Calculated properties

Measurements on Cs2HgSn3Se8 (P212121) find a volume of 33.20 Å³/atom (293 K, diffraction). Within r2SCAN0, Cs2HgSn3Se8 (space group P212121) is found to have a V/N of 35.2 Å³ per atom.
Within vdW-DF2, trippkeite CuAs2O4 is found to have a spin moment per Cu atom of 0.61 μB.
Experiment gives La2 O6 S1 (C2/c) a band gap of 5.3 eV (monoclinic). Within r2SCAN+rVV10, La2 O6 S1 (space group C2/c, no. 15) is found to have a calculated smallest valence-to-conduction band separation at the same k-point of 5.49 eV.
RbInS2 (space group C2/c) (on the r2SCAN+rVV10 structure) was studied in G₀W₀@PBE, where its calculated bandgap energy equals 3.67 eV.
ulexite (NaCaB5O6(OH)6·5H2O) was studied in HSEsol, where its compression modulus equals 41 GPa.
Within DFT-LDA, zinc-blende MnS is found to have a TO phonon frequency at Γ of 464 cm^-1.
α-Sr3(PO4)2 (space group R-3m, no. 166) was studied in r2SCAN+rVV10, where its modulus of elasticity in shear (isotropic) equals 54.2 GPa, its Young's modulus (isotropic average) equals 138 GPa, its Poisson coefficient ν in the isotropic approximation equals 0.276, its c11 equals 169 GPa, its c12 equals 67.5 GPa and its c13 equals 59.2 GPa.
Measurements on Ni3 Sn4 (C2/m) find a = 12.214, b = 4.06, c = 5.219 Å (diffraction, on the paper's own axes). Within vdW-DF2, Ni3 Sn4 (space group C2/m, no. 12) is found to have an a-axis length of 12.886 angstrom, a b-axis length of 4.185 angstrom, a c-axis lattice parameter of 5.500 angstrom and a unit-cell angle β of 103.46 degrees.
Measurements on NaBH4 (P42/nmc) find a bulk modulus of 22.2 GPa (tetragonal). NaBH4 (space group P42/nmc) was studied in r²SCAN, where its compression modulus equals 23 GPa.
Within r²SCAN, Ge2 Na2 Se6 Zn1 (space group I4/mcm, no. 140) is found to have a calculated smallest valence-to-conduction band separation at the same k-point of 1.85 eV.
When B4 C1 (R-3m) is measured, the shear modulus is 200 GPa (300 K, value depends on density) and the Poisson's ratio is 0.21 (298 K, approximate value). When B4 C1 (rhombohedral boron carbide, R-3m) is measured, the Young's modulus is 458.7 GPa (ceramic, 300 K, resonant ultrasound spectroscopy). Within DFT-LDA, B4 C1 (space group Cm, no. 8) is found to have a modulus of elasticity in shear (isotropic) of 203 GPa, a Young's modulus (isotropic average) of 482 GPa and a Poisson coefficient ν in the isotropic approximation of 0.184.
Measurements on YRh (Pm-3m) find a formation enthalpy of -152 kJ/mol. B2 YRh (space group Pm-3m, no. 221) was studied in r2SCANh, where its heat of formation equals -0.96 eV per atom.
When Cu1 Nb2 Se12 Tl3 (P21/c) is measured, the volume is 26.09 Å³/atom (175 K, diffraction). Cu1 Nb2 Se12 Tl3 (space group P21/c, no. 14) was studied in revTPSS, where its V/N equals 26.8 Å³ per atom.
Al3 H3 Mn2 O14 Si3 (space group P21/m, no. 11) was studied in HSEsol, where its modulus of elasticity in shear (isotropic) equals 86.3 GPa, its Young's modulus (isotropic average) equals 217 GPa, its Poisson coefficient ν in the isotropic approximation equals 0.258, its c11 equals 237 GPa, its c12 equals 97.7 GPa and its c13 equals 89.2 GPa.
Within optB86b-vdW, CuFeS2 (space group I-42d) (remark: in its own antiferromagnetic order) is found to have a total magnetic moment per atom of 0.00 μB/atom.
Within optB86b-vdW, Ti2InC MAX phase (remark: the same as without the splitting, since it is a metal in optB86b-vdW) is found to have a highest Γ-point phonon frequency including LO-TO splitting of 637 cm^-1.